First-principles data

- tetragonal BiPO4 in No. 88: PET-OMAD-S (machine-learned potential) bulk modulus 143 GPa [measured: BiPO4 (P21/c): bulk modulus = 117 GPa (high-pressure powder X-ray diffraction)]
- tetragonal Ti-Zn compound TiZn in No. 123: PBEsol+DMFT largest lasting moment of a d shell in the paramagnet 0.448 μB, largest instantaneous moment of a d shell 1.772 μB, mass enhancement of the quasiparticles 1.487